According to r2SCAN meta-GGA, KScS<sub>2</sub> (R-3m, No. 166) has a cell volume per atom of 23 Å³/atom. Experimentally, it has a volume of 22.76 Å³/atom (292 K, diffraction).
According to r2SCAN+rVV10, an atomically thin sheet of ordered GaTe<sub>0.5</sub>Se<sub>0.5</sub> (Pnma, No. 62) (1-layer slab) has a hole effective mass m<sub>h</sub>* harmonically averaged over directions of 2.755 m₀.
At the r2SCAN meta-GGA level, Ti replacing Lu in scheelite LuVO<sub>4</sub> (1 out of 4) shows a net spin magnetic moment per cell of 1 μB and a largest on-site spin moment of 0.715 μB.
According to DFT (PBEsol), LaPt4CuGa2 (R-3m) has a single-crystal elastic constant C33 of 188.7 GPa, a single-crystal elastic constant C44 of 35.22 GPa and a ν<sub>H</sub> of 0.380.
According to DFT-LDA, Pd4Ag5 (I4/mmm) (remark: doubtful: it includes the strain energy of another functional's geometry) has a formation energy per atom of 0.0 eV per atom.
At the r2SCAN meta-GGA level, the (11-20) face of KRhF<sub>6</sub> (R-3, No. 148) (thickness t = 7.5 Å) shows a largest on-site spin moment of 1.113 μB.
According to DFT (PBEsol), LaGa (Cmcm, No. 63) has a Debye temperature Θ<sub>D</sub> from the average sound velocity of 255.2 K.
At the PET-OMat-S (machine-learned potential) level, a neutral Cu-on-In antisite (4-fold site) in Cu3In7 (Im-3m) (40-atom cell, Cu-rich) shows a formation energy E<sub>f</sub> of 0.6 eV.
At the r2SCAN meta-GGA level, Rb<sub>4</sub>IrO<sub>4</sub> (C2/m, No. 12) shows an a-axis lattice constant of 9.690 Å, a unit cell dimension b of 6.520 Å and a lattice parameter c of 6.382 Å.
At the DFT (PBEsol) level, Ac<sub>2</sub>S<sub>2</sub>Te (P-3m1, No. 164) (remark: without LO-TO splitting) shows a maximum zone-center phonon frequency (no LO-TO splitting) of 244 1/cm.
According to PBEsol+DMFT, S replacing Se (4-fold site) in CaCr<sub>2</sub>Se<sub>4</sub> (P2/m, No. 10) (1 out of 16) has a largest paramagnetic-state d-shell local moment at long times of 3.299 μB and a largest equal-time local magnetic moment of any d shell of 3.499 μB.
At the DFT (PBEsol) level, the (100) face of stannite Cu<sub>2</sub>FeSnS<sub>4</sub> (thickness t = 8.1 Å) (remark: not the ground state) shows a γ<sub>surf</sub> of 0.8 J/m^2.
According to optPBE-vdW, Ga replacing Pt in cubic Pt<sub>3</sub>Al (1 out of 24) (remark: doubtful: it includes the strain energy of another functional's geometry) has a substitution energy E<sub>sub</sub> of -0.8 eV.
At the HSE06 hybrid DFT level, a slab cut parallel to the (10-10) plane of TiPdIn (thickness ~8 Å, Ga replacing the outermost In atoms) shows a calculated band-gap energy of 0.0 eV.
According to HSE06 hybrid DFT, the (001) face of epsilon-Cu<sub>3</sub>Sn (Pmmn, No. 59) (thickness t = 14.3 Å) has a vacuum work function of 4.5 eV.
According to r2SCAN+SOC, the (010) face of CaPtAl (Pbcm, No. 57) (thickness t = 7.5 Å) (remark: doubtful: it includes the strain energy of another functional's geometry) has a γ<sub>surf</sub> of 1.4 J/m^2.